Within PBEsol, BaMgHfSe₄ (P4/nbm) is found to have a lowest Γ-point phonon frequency excluding acoustic modes (imaginary reported as negative) of 32.67 1/cm, an average electronic part of the relative permittivity of 5.238, a direction-averaged n(0) of 2.289 and a birefringence (n_e − n_o) of -0.086.
Within BLYP, rock salt SnTe (Fm-3m) ([110] axis strained uniaxially by +1%) is found to have a volume of 36 Å3/atom. When unstrained SnTe (Fm-3m) is measured, the volume is 31.55 Å³/atom (diffraction).
BaMgIn₃ (I-4m2) was studied in PBEsol, where its volume equals 29 Å3/atom.
Within PET-OMat-S (machine-learned potential), ordered In₀.₇₅Al₀.₂₅Sb₀.₂₅As₀.₇₅ (Cm) is found to have a formation enthalpy of -0.2 eV atom⁻¹.
Within PET-OMat-S (machine-learned potential), ordered HgS₀.₄Se₀.₆ (I-4m2) is found to have an elastic stiffness c44 of 22.48 GPa, a Poisson's ratio (Hill) of 0.342, a longitudinal sound speed in the polycrystalline material of 2.918 km s⁻¹, a transverse elastic wave velocity in the polycrystal of 1.430 km s⁻¹ and a Debye temperature Θ_D from the average sound velocity of 155.2 K.
Within optB88-vdW, YInCu (I4mm) is found to have a DOS within ~0.2 eV of E_F of 0.700 states/eV per atom and a mean carrier speed at the Fermi energy of 4.594 10⁵ m/s.
Within optPBE-vdW, AgCu₂ (I4/mmm) is found to have a volume of 14 Å3/atom.
Ga₂AlAs₃ (I-4m2) ((001) plane strained biaxially by -1%) was studied in DD-RSH-CAM (remark: doubtful: the k-mesh, or the interpolation on it, may be too coarse), where its computed energy band gap equals 1.8 eV.
Within HSE03, Mn₃FeAl₄ (P4/mmm) (remark: doubtful: it relaxed to a cell whose proportions differ from the given one's by over 8%) is found to have a transverse elastic wave velocity in the polycrystal of 3.038 km s⁻¹ and a Debye temperature Θ_D from the average sound velocity of 411.0 K.
Ge₂Si₇C (R3m) was studied in PET-OMat-S (machine-learned potential), where its lowest Γ-point phonon frequency excluding acoustic modes (imaginary reported as negative) equals 63.34 1/cm.
HgPb₂Sn₃Te₆ (C2/m) was studied in PET-OMat-S (machine-learned potential) (remark: without LO-TO splitting), where its maximum zone-center phonon frequency (no LO-TO splitting) equals 109 1/cm.
LaPt₃Cu₂ (P6/mmm) was studied in PBEsol, where its volume equals 17 Å3/atom.